PET-OMat-S (machine-learned potential) gives coesite (SiO2) [C2/c] ((001) plane strained biaxially by +2.25%) a mean atomic volume of 12 Å3/atom. In experiments on unstrained SiO2 (C2/c), the volume is 12.71 Å³/atom (diffraction).
DFT-PBEsol predicts that AlBN2 [P3m1] has a theoretical electronic band gap of 3.8 eV.
DFT-r2SCAN predicts that CdMnTi2O6 [R-3] (100% unlike-species pairs, R-3 ordering) has a max. atomic spin moment ms of 4.486 μ_B.
LDA (VWN) gives rock-salt TiN [Fm-3m] (-2% biaxial strain in the (110) plane) a DOS within ~0.2 eV of EF of 0.391 states/eV per atom and a mean Fermi velocity ⟨vF⟩ of 7.401 10⁵ m/s.
vdW-DF-cx gives ReSSe [P-3m1] a compression modulus of 57 GPa.
WC predicts that CuMnSb [I-4m2] has a total magnetic moment per atom of 0.0 μB/atom.
DFT (LDA) gives SrH2 [Pnma] (with the lattice vectors of CaH2) a theoretical lowest direct band-gap energy E_dir of 3.512 eV.
DFT (LDA) gives VSn2S6 [P-3m1] (at 3 GPa) (remark: doubtful: the average over energy may be far from the value at the Fermi level itself, and can even change the other way) a DOS within ~0.2 eV of EF of 0.301 states/eV per atom.
PET-OMat-S (machine-learned potential) predicts that Zr3Si3N8 [R3] ((0001) plane strained biaxially by +2.4%) has an elastic strain energy of 10.67 meV per atom and a direction-averaged in-plane stress σip (positive for tension) of 5.818 GPa.
PET-OMAD-S (machine-learned potential) predicts that Pt3PdGeSi3 [Pm] ((010) plane strained biaxially by +1.5%) has an elastic strain energy of 3.258 meV per atom and a direction-averaged in-plane stress σip (positive for tension) of 2.297 GPa.
PBE+D3(BJ) predicts that MoSSe [P-6m2] (biaxially strained by -2.25% in the (0001) plane, cell otherwise fixed) has a mh* (harmonic average over directions) of 0.907 m_e, an elastic strain energy of 16.32 meV per atom and a direction-averaged in-plane stress σip (positive for tension) of -6.325 GPa.
PBE+U gives MgEu2Ga2 [P4/mbm] a max. atomic spin moment ms of 6.810 μ_B.
DFT-PBE predicts that Li8VO6 [R-3] (+1% biaxial strain in the (0001) plane) has a total magnetic moment per atom of 0.1 μB/atom.
revPBE gives HfWMo2N4 [P2/m] (at 6 GPa) a DOS within ~0.2 eV of EF of 0.448 states/eV per atom.
DFT-PBE predicts that Ca2BiTaO6 [Pmm2] has a mean atomic volume of 17 Å3/atom.
SevenNet-0 (machine-learned potential) gives KAlTi2O6 [Pmm2] (remark: doubtful: it relaxed to a cell whose proportions differ from the given one's by over 8%) a Hill shear modulus of 25.35 GPa, an E_Hill of 62.09 GPa, a ν (Hill average) of 0.225, a longitudinal wave velocity of the polycrystalline aggregate of 4.958 km/s, a polycrystalline shear wave velocity of 2.954 km/s and an elastic Debye temperature θD of 397.1 K.
optB88-vdW gives TiS2 [P63mc] a DOS within ~0.2 eV of EF of 0.131 states/eV per atom, a Hill shear modulus of 23.26 GPa, an E_Hill of 59.25 GPa, a C11 of 142.4 GPa, a C12 of 33.51 GPa and a C13 of 13.81 GPa.
DFT-PBE gives Pd2Ag3Cu2Ga [Pmmm] (on the lattice of Ni2Ag3Cu2Ga) an average nearest-neighbour interatomic distance of 2.627 angstrom and a mean distance between the palladium site and the 12 closest atoms of 2.722 angstrom.
PW91 gives ordered Hf0.5Zr0.5SiO4 [Pm] a theoretical electronic band gap of 4.2 eV.
MACE-MPA-0 (machine-learned potential) predicts that TaSiC2 [P63mc] has a mean atomic volume of 12 Å3/atom.
DFT-PBE gives Sr2BiTaO6 [Pmm2] a theoretical electronic band gap of 1.7 eV.
DFT (LDA) gives Bi2TiAlO6 [P4/mmm] a theoretical electronic band gap of 0.0 eV.
DFT-PBEsol predicts that LaO [Fm-3m] has a density of 7.794 g/cm³, an average nearest-neighbour interatomic distance of 2.546 angstrom, an a-axis lattice constant of 5.092 angstrom and a mean distance between the lanthanum site and the 6 closest atoms of 2.546 angstrom. Measurements on it find a = 5.144 Å (rock salt, phase prepared at high pressure).
optB88-vdW predicts that AgCuPt [P3m1] has a mean atomic volume of 15 Å3/atom.
DFT-r2SCAN predicts that pyrite-type RuS2 [Pa-3] has an electron band mass of 0.37 m_e.
PET-OMAD-S+D3(BJ) (machine-learned potential) gives ordered Sn0.5Ge0.5SSe [Pm] (under uniaxial strain of +2.4% in the [001] direction, other dimensions fixed) a lowest optical-branch frequency at the BZ center (negative for an imaginary mode) of 76.71 cm-1.
DFT-PBEsol gives HfGeSi2O8 [Pm] ((010) plane strained biaxially by +3%) an a-axis lattice constant of 4.517 angstrom, a b-axis lattice constant of 2.822 angstrom, a c of 9.193 angstrom, a density of 6.170 g/cm³, an average nearest-neighbour interatomic distance of 1.868 angstrom and a minimum first-shell distance around Hf of 2.004 angstrom.
DFT-PBEsol predicts that Al5C3N [P63mc] has a mh* (harmonic average over directions) of 0.865 m_e.
PET-OMAD-S (machine-learned potential) gives HfTi4N5 [R-3m] a Hill shear modulus of 158.8 GPa, an E_Hill of 396.5 GPa, a C11 of 456.9 GPa, a C12 of 134.1 GPa, a C13 of 190.3 GPa and a C33 of 426.8 GPa. When Ti0.8Hf0.2N (alloy, Fm-3m) is measured, the Young's modulus is 447 GPa (film, Berkovich nanoindentation).
WC predicts that ordered Zn0.5Mg0.5 [P4/mmm] (remark: doubtful) has a mean Fermi velocity ⟨vF⟩ of 11.85 10⁵ m/s.
DFT-PBE predicts that LuAlO3 [C2/m] has a mean atomic volume of 12 Å3/atom.
MACE-MPA-0 (machine-learned potential) predicts that AlWMoNi [F-43m] (remark: without LO-TO splitting) has a highest-frequency Γ mode without LO–TO splitting of 238 cm-1.